Simulation summary

A15 Ti3Sb by revTPSS → theoretical energy gap 0.0 eV; vs measured: band gap = 0 eV (a metal, no gap)
InAl4P4Sb (R3m), +3% biaxial (0001) strain at constant perpendicular cell length by DFT-HSE06 → mean nearest-neighbour distance 2.425 Å, shortest bond length from Sb to its first coordination sphere 2.607 Å, maximum distance from Sb to its first-shell neighbors 2.836 Å
Co2CrGaO6 (R3), -1.6% biaxial strain in the (0001) plane by DFT-HSE06 → maximum local spin moment 2.810 μB, optical transition energy (median) 4.593 eV
NiCu2 (C2/m), at 16 GPa by DFT-HSE06 → theoretical energy gap 0.0 eV
Zr4CN (Cmmm) by DFT-PBEsol → E_f -1.0 eV per atom
Ru6Al5Ge (Cmmm) by DFT-r2SCAN → lattice constant a 4.221 Å, lattice parameter b 12.66 Å, unit-cell parameter c 5.962 Å, mass density 8.485 g/cm3, mean nearest-neighbour distance 2.563 Å
C4H24F12N12Zr2 (P-1) by DFT-HSE06 (remark: doubtful: this method may have relaxed the cell to another structure than the given one) → theoretical minimum direct energy gap 6.886 eV, directionally averaged hole effective mass (harmonic mean) 7.597 m_e
TiCo (Pnma) by BEEF-vdW → average volume per atom 13 A^3/atom